Cs2SiSe4 in C2/m by HSE06 hybrid DFT -> computed direct gap E_g^dir 2.98 eV, computed SOC-corrected band gap 2.91 eV
Pr(CN2)F in Cmcm by HSE06 hybrid DFT (remark: 4f levels left out) -> computed direct gap E_g^dir 3.96 eV
double perovskite Sr2AlNbO6 by HSE06 hybrid DFT -> computed direct gap E_g^dir 4.53 eV, computed SOC-corrected band gap 4.49 eV
ZnInAsSe in I212121 by HSE06 hybrid DFT -> computed direct gap E_g^dir 1.10 eV, computed SOC-corrected band gap 1.02 eV
CdSbO2F in P21/c by HSE06 hybrid DFT -> computed direct gap E_g^dir 3.97 eV, computed SOC-corrected band gap 3.95 eV
ZnMn3Te4 in P-43m by HSE06 hybrid DFT -> computed direct gap E_g^dir 2.45 eV
ilmenite-type CaSnO3 by HSE06 hybrid DFT -> computed direct gap E_g^dir 5.06 eV, computed SOC-corrected band gap 4.79 eV [expt.: band gap 4.4 eV (powder, optical absorption)]
SrNb2O4 in Pbcm by HSE06 hybrid DFT -> computed direct gap E_g^dir 2.29 eV, computed SOC-corrected band gap 1.94 eV